Simulation summary

compound, symmetry, case, functional, V/N [Å³/atom], lab value
CuV2O6 (copper(II) metavanadate), No. 2, -, r²SCAN, 12, -
LiCoNbO4, P4122, -, r²SCAN+U, 11, -
ordered Na0.5Li0.5Si, No. 15, -, DFT-LDA, 20, -
ILaTe, No. 14, -, r²SCAN+rVV10, 39, -
Fe8Ta4Y, No. 191, -, r²SCAN, 15, -
AlF5In2, No. 123, -, r²SCAN, 18, -
Cu2HgTe5Y2, No. 160, -, r²SCAN, 30, -
GeSi2N4, Fd-3m, -, GGA-PBE, 9, -
CsTaBr6 (cesium hexabromotantalate(V)), No. 148, -, GGA-PBE, 39, -
GeP2Pd3Ti3, No. 189, -, r²SCAN, 15, -
La3Rh2Si3, No. 63, spin polarization neglected, r²SCAN, 22, -
MgN2Th, No. 166, -, HSE06+D3, 14, -
Ge2LiO6V, No. 15, -, r²SCAN+U, 11, Ge2LiO6V (P21/c): volume = 11.04 Å³/atom (diffraction)
F6MnU, No. 225, -, r²SCAN+U, 20, -
Cl6Cs3V, No. 14, -, GGA-PBE, 36, -
Br2InRb, No. 166, -, r²SCAN+rVV10, 38, -
N2O2ThU, No. 166, -, r²SCAN, 13, -
InRbScSe3, No. 12, -, r²SCAN, 35, -
MnNi3, No. 139, -, r²SCAN, 11, MnNi3 (Pm-3m): volume = 11.60 Å³/atom (diffraction)
AgSbSr, No. 194, -, r²SCAN+rVV10, 28, volume = 27.93 Å³/atom (diffraction)
CoGe (cobalt monogermanide), No. 62, -, r²SCAN, 13, -
BCo4Lu, No. 191, -, GGA-PBE, 12, -
Te3Tl4Zn, No. 45, -, r²SCAN+rVV10, 32, -
As6ReRu6Sc4, No. 229, -, r²SCAN, 16, -
GdLaRh2Sn4, No. 38, -, r²SCAN, 24, -
HHgI, No. 129, -, r²SCAN+D4, 32, -
hexagonal nickel monoselenide, No. 194, -, GGA-PBE, 15, volume = 15.55 Å³/atom (diffraction)
Fe7O12, No. 204, -, r²SCAN, 10, -
Rb2Ru3Te6Ti3, No. 174, -, r²SCAN, 28, -
orthorhombic perovskite CaCoO3, Pnma, -, r²SCAN, 10, -
GdPd2Si, No. 62, -, r²SCAN, 18, -
Li2SnF6 (lithium hexafluorostannate), No. 70, -, r²SCAN, 12, -